Computed values

LuNi2B2C (I4/mmm), +1.5% uniaxial strain along [001] by r²SCAN -> resistivity ρ at 300 K 46.5 micro-ohm cm [experiment: unstrained LuNi2B2C (I4/mmm): resistivity = 36 μΩ cm (single crystal, 300 K, dc transport)]